- ScNbO4 (space group Pmn2_1, #31), (100) surface plane, film 8.5 angstroms in thickness: PET-OMAD-S+D3(BJ) (machine-learned potential) surface energy σ 1.53 J/m^2
- brucite-type H2CdO2, neutral O self-interstitial (O_i), -1.6% biaxial epitaxial strain on (0001) (ordered-phase indexing), 45-atom simulation cell, elemental phases as reference: PBE+D3 (remark: doubtful: it includes the strain energy of another functional's geometry) defect formation enthalpy ΔH_f 1.08 eV
- Ba2LaCu2TaO8 (space group P4/mmm, #123), F dopant on an O site (FO) (2-fold site), substituted fraction x = 1/16: PBE average DOS within approximately ±0.4 eV of the Fermi level 0.092 states/eV per atom
- rock-salt BaS (space group Fm-3m), (110) surface, 20.2 Å film: HSE06 calculated lowest direct band-gap energy E_dir 2.588 eV; vs expt.: bulk BaS (NaCl structure, Fm-3m): smallest direct gap 3.94 eV (2 K, at X)
- Ga2AlP2As (space group P3m1, #156), Sn dopant on an As site (SnAs), substituted fraction x = 1/4: PBE0 calculated widest DOS gap near the Fermi level E_F 0.806 eV, calculated E_LUMO − E_HOMO 0.000 eV
- VAlO3 (space group R-3), (0001) surface, 9.1 Å film: r²SCAN average DOS within approximately ±0.2 eV of the Fermi level 0.615 states/eV per atom, near-E_F spin polarization 100 %, largest local magnetic moment (spin contribution) 1.814 μB
- MnZn (space group Pm-3m, #221), (110) surface plane, film 12.5 angstroms in thickness: PBE calculated E_gap 0.00 eV
- CrS2 (space group I-42d, #122), (110) surface plane, film 7.2 angstroms in thickness: PBE (remark: doubtful: the cells may differ in a second way, such as a distortion that only some of them made, so their differences needn't come from the stated change) magnetic moment per atom 0.57 μ_B/atom
- rock-salt BaO (space group Fm-3m), (110) surface, 7.8 Å film: AM05 surface energy σ 0.72 J/m^2
- cubic BaZrO3 (space group Pm-3m): WC v_L (polycrystal) 6.870 km s⁻¹, S-wave velocity of the polycrystalline material 4.017 km s⁻¹, Debye temperature Θ_D from the average sound velocity 541.4 K; vs expt.: Debye temperature 544 K (from elastic constants, ultrasonic pulse echo)
- TaW2Mo3 (space group Cmm2), (010) surface, 6.7 Å film: vdW-DF-cx calculated E_gap 0.00 eV
- Al3P2As (space group Imm2, #44), (100) surface plane, film 11.8 angstroms in thickness: PBE conduction band minimum below the vacuum level 4.40 eV